DFT results

| Crystal | Symmetry | System | Method | Remark | Volume [Å³ per atom] | expt. |
|---|---|---|---|---|---|---|
| tetragonal SnRu$_6$Cr | No. 123 | - | PBEsol | - | 14 | - |
| monoclinic Pd$_{10}$Mn | No. 12 | - | PBEsol | - | 14 | - |
| triclinic C$_{12}$H$_8$N$_2$Te$_4$ | No. 2 | under 0.5 GPa pressure | rVV10 | doubtful: the cell isn't fully relaxed | 13 | - |
| tetragonal Ni$_6$CrSb | No. 123 | -0.8% uniaxial strain parallel to [110] | MACE-MPA-0 (machine-learned potential) | - | 12 | - |
| tetragonal Cu$_8$Ni$_2$RuCo | No. 139 | - | r²SCAN | - | 11 | - |
| orthorhombic ordered Hf$_{0.5}$Zr$_{0.5}$O$_2$ | No. 65 | - | PBEsol | - | 13 | - |
| D022 Ni$_3$Nb | - | -2% uniaxial strain parallel to [001] | PET-OMat-S (machine-learned potential) | - | 12 | unstrained Ni3Nb (I4/mmm): volume = 12.14 Å³/atom (diffraction) |
| Pd7Sn3 | C2/m | +2% biaxial strain in the (001) plane | HSE06 | - | 17 | - |
| Sc2PAs | P63/mmc | - | HISS+SOC | - | 20 | - |
| ScAuAg | I4mm | - | r²SCAN | - | 18 | - |
| tetragonal Fe$_3$CrV$_4$ | No. 123 | - | PET-OMat-S (machine-learned potential) | - | 12 | - |
| trigonal Pt$_2$Ge$_3$ | No. 164 | - | BLYP | - | 20 | - |